According to DFT-r2SCAN, Sn3Ge3Si6N16 [P1, #1] has a volume of 12.3 Å3/atom.
According to DFT-PBEsol, WC-type NbN has a volume of 10.6 Å3/atom. Experimentally, it has a volume of 10.44 Å³/atom (diffraction).
At the PET-MAD-S 1.6 (machine-learned potential) level, wurtzite ZnSe [P6_3mc, #186] (-1% equibiaxial strain in (0001)) shows a volume of 22.5 Å3/atom. Experimentally, unstrained ZnSe (P63mc) has a volume of 22.39 Å³/atom (diffraction).
At the DFT-PBE level, lithium niobate-type ZnGeO3 shows a volume of 10.1 Å3/atom.
According to vdW-DF, InGa5N6 [P3m1, #156] has a volume of 13.1 Å3/atom.
At the DFT (LDA) level, ordered Ge0.25Si0.75 [P3m1, #156] (+1% equibiaxial strain in (10-10)) shows a volume of 20.6 Å3/atom.
According to rev-vdW-DF2, TaSiCSn [P3m1, #156] has a volume of 16.8 Å3/atom.
According to LAK, 2H-SiC [P6_3mc, #186] has a volume of 10.4 Å3/atom. Experimentally, it has a volume of 10.34 Å³/atom (diffraction).